Computed values

indium antimonide (InSb) (Cmcm)
functional: r2SCAN
cell volume per atom: 29 Å^3/atom
measured: InSb (F-43m): volume 34.12 Å³/atom (diffraction)

Al3Te2 (R-3m)
functional: MACE-MPA-0 (machine-learned potential)
cell volume per atom: 24 Å^3/atom

Rb$_{2}$TeCl$_{4}$Br$_{2}$ (I4/mmm)
functional: PET-MAD-S 1.6 (machine-learned potential)
cell volume per atom: 32 Å^3/atom

scandium iron carbide (ScFeC$_{2}$) (Amm2)
functional: HSE03
remark: doubtful
cell volume per atom: 11 Å^3/atom

Sc$_{5}$Ag$_{4}$In intermetallic (P4/mmm)
functional: r2SCAN-L
cell volume per atom: 21 Å^3/atom

copper indium germanide (Cu$_{9}$In$_{2}$Ge) (P4/mmm)
functional: r2SCAN+SOC
cell volume per atom: 13 Å^3/atom

KCN$_{5}$O$_{2}$ (Cc), biaxially strained by -1.5% in the (001) plane
functional: PET-MAD-S 1.6 (machine-learned potential)
cell volume per atom: 14 Å^3/atom

Re$_{5}$FeCo$_{4}$ intermetallic (P4/mmm)
functional: SevenNet-l3i5 (machine-learned potential)
cell volume per atom: 13 Å^3/atom

Cs2NaLi2Br5 (P1), +1.5% uniaxial strain along [100]
functional: PBEsol
remark: doubtful: the cell's symmetry or starting geometry may have kept it from a lower structure
cell volume per atom: 33 Å^3/atom

Sr$_{4}$ZnCdSi$_{4}$O$_{2}$S$_{12}$ (P$\bar{4}$)
functional: r2SCAN
cell volume per atom: 23 Å^3/atom

HgZnSeTe (Pmn2$_{1}$), -0.5% [100] uniaxial strain
functional: r2SCAN
cell volume per atom: 29 Å^3/atom

TiMnCoGa intermetallic (F$\bar{4}$3m)
functional: LDA
cell volume per atom: 12 Å^3/atom